Calculated properties

Se₂Cl in No. 12
functional: HSE06+D3(BJ)
computed E_g: 1.55 eV

hafnium dioxide (HfO₂) in No. 31
functional: r2SCAN
frequency of the lowest Γ-point optical mode (negative values denote imaginary frequencies): 117.1 cm^-1
orientationally averaged electronic relative permittivity ε_r,∞: 4.690
n_avg (long-wavelength limit, mean over directions): 2.166
expt.: HfO2 (phase not stated): electronic permittivity 4 (refractive index squared), refractive index 1.95 (infrared)

NbAl in C2/m
functional: SCAN+rVV10
cell volume per atom: 16.5 A^3/atom

Ti3HfCN3 in P4/mmm
functional: PBEsol
remark: without LO-TO splitting
highest phonon wavenumber at q = 0 (without LO–TO splitting): 721 cm^-1

MgHg₂Se₂Te in No. 44
functional: mBJ
conduction-band effective mass: 0.12 m₀

SrAl₂H₂ in No. 164
functional: r2SCAN-L
cell volume per atom: 16.6 A^3/atom
expt.: volume 16.75 Å³/atom (diffraction)

ordered Hg₀.₄Zn₀.₆S₀.₄Te₀.₆ in No. 160, +1% (101̄0) biaxial strain, out-of-plane dimension fixed
functional: PBEsol
strain energy E_s: 1.967 meV/atom
mean biaxial stress (tension positive): 1.165 GPa

LaMg₂Zn₂ in No. 12
functional: LAK
DOS within ~0.2 eV of E_F: 0.601 states/eV per atom

Sc4SiGe3 in Cm
functional: PBEsol
longitudinal sound velocity v_l (polycrystalline): 6.269 km/s
polycrystalline transverse sound velocity: 3.714 km/s
elastic Debye temperature θ_D: 464.5 K

Cd₂HgSSe₂ in No. 1
functional: PBEsol
Voigt–Reuss–Hill shear modulus: 15.61 GPa
polycrystalline Young's modulus (Hill): 42.75 GPa
highest zone-center phonon frequency of the computed cell: 272.9 cm^-1
mixing energy relative to Cd₃SSe₂ and Hg₃SSe₂ in the Cc structure: 1.611 meV/atom
Hill-averaged Poisson ratio: 0.369
longitudinal sound velocity v_l (polycrystalline): 3.467 km/s

InGaAlN₃ in No. 156
functional: PBEsol
Voigt–Reuss–Hill shear modulus: 81.88 GPa
polycrystalline Young's modulus (Hill): 211.5 GPa
c11: 295.6 GPa
c12: 105.1 GPa
c13: 89.40 GPa

CGe in No. 25
functional: GFN1-xTB (tight binding)
cell volume per atom: 12.9 A^3/atom

In₂Ga₅Sb₇ in No. 160
functional: r2SCAN
computed E_g: 0.00 eV

Pb₃S₂Se in No. 15, -2.4% (001) biaxial strain
functional: PET-OMat-S (machine-learned potential)
cell volume per atom: 27.4 A^3/atom

ordered AuPSe₀.₅S₁.₅ in No. 1
functional: rVV10
cell volume per atom: 23.1 A^3/atom

tellurium disulfide (TeS₂) in No. 166, +2.4% uniaxial deformation along [112̄0]
functional: rev-vdW-DF2
cell volume per atom: 25.1 A^3/atom